Computed values

As (Cmce), atomically thin sheet, 4 layers / PBEsol+D3(BJ) / calculated band gap Eg 0.00 eV; vs measured: bulk As (orthorhombic, Cmce): band gap 0.3 eV (approximate, electrical gap, conductivity vs temperature)
Fe, thin film exposing the (001) face, about 7 Å thick, with Mn for the outermost Fe / RPBE / vacuum work function 3.64 eV
CaMnSi (P4/nmm), (100) surface, 3.9 Å film / LDA / vacuum work function 2.91 eV
BiSb5Tl6 (P-4m2), cadmium substitutional on thallium (site 2 of 3), 1 in 12 / PET-OMAD-S (machine-learned potential) / substitution energy E_sub 0.00 eV
MoVS4 (P-6m2) / optB88-vdW / DOS within ~0.4 eV of EF 0.294 states/eV per atom / near-EF spin polarization -19.44 % / highest spin moment of any atom 0.703 μB
BiGdPt (F-43m) / HSE06 / highest spin moment of any atom 6.917 μB; vs measured: ordered moment 7.6 μB (half-Heusler (MgAgAs type), for Gd, 0 K, neutron powder diffraction)
AlGa7N2P6 (R3m) / HSE06+D3(BJ)-ATM / calculated largest gap near EF 0.254 eV / calculated gap between the highest occupied and lowest unoccupied levels 0.254 eV
Pt2Sn2TiZr (R3m), neutral tin vacancy (4-fold site), 24-atom cell, from the pure elements / r2SCAN / formation enthalpy 4.25 eV